## tetragonal NdLiSb₂ [P4/nmm, no. 129]
r2SCAN+rVV10 results
remark: 4f levels left out
computed VBM–CBM gap: 0.00 eV

## monoclinic AuPdRbCl₄ [P2₁/m, no. 11]
PET-MAD, harmonic, on a structure that the potential relaxed and DFT didn't results
wavenumber of the lowest-lying q = 0 optical phonon computed with an ML potential (negative for an unstable mode): 22 cm⁻¹
highest Γ-point phonon frequency without LO-TO splitting (machine-learning potential): 329 cm⁻¹
lowest phonon frequency at cell-doubling wavevectors from a machine-learning potential (negative if imaginary): -7 cm⁻¹
highest phonon wavenumber calculated with a machine-learning force field: 331 cm⁻¹

## tetragonal RhFe₃ [P4/mmm, no. 123]
PBE results
μ0H_a (PBE): 0.9 T
PBE magnetic hardness parameter: 0.46
PBE upper limit on (BH)_max: 877 kJ/m³
spontaneous magnetization μ_0M_s in GGA-PBE: 2.12 T

## trigonal ThCs₂Cl₆ [P3̄m1, no. 164]
r2SCAN results
formation energy: -2.50 eV/atom
experiment: formation enthalpy -2128 kJ/mol (298 K, solution calorimetry in hydrochloric acid)

## orthorhombic InZn₂LiSe₄ [Pmn2₁, no. 31]
r2SCAN results
formation energy: -0.94 eV/atom

## tetragonal AlSrLiP₂ [I4̄m2, no. 119]
r2SCAN results
formation energy: -1.02 eV/atom

## tetragonal CsICl [I4/mmm, no. 139]
r2SCAN+rVV10 results
formation energy: -1.47 eV/atom

## cubic NbCsN₂ [Fd3̄m, no. 227]
HSE06 results
computed VBM–CBM gap: 2.56 eV

## monoclinic KB₂H₇ [C2, no. 5]
PBE results
formation energy: -0.25 eV/atom

## tetragonal HgRhMn₂ [I4/mmm, no. 139]
r2SCAN results
density: 10.88 g/cm3
atomisation energy per atom: 3.28 eV/atom
DOS at EF: 0.284 per eV per atom

## trigonal MoAl₅N₄ [P3m1, no. 156]
r2SCAN results
incompressibility: 183 GPa

## Ni3Fe2Te2O12 [R3]
r2SCAN results
net magnetic moment μ: 0.00 μ_B/atom

## Li2MnF4 [Aea2]
r2SCAN+U results
atomic volume: 11.9 Å³ per atom

## monoclinic CoKIO₆ [C2/c, no. 15]
r2SCAN+U results
density: 4.10 g/cm3
decomposition energy ΔEd (compound minus competing phases): 18 meV per atom

## hexagonal Sn₅NbLa₃ [P6₃/mcm, no. 193]
r2SCAN results
computed VBM–CBM gap: 0.00 eV

## tetragonal SbPO₄ [I4₁, no. 80]
r2SCAN+D4 results
atomic volume: 12.1 Å³ per atom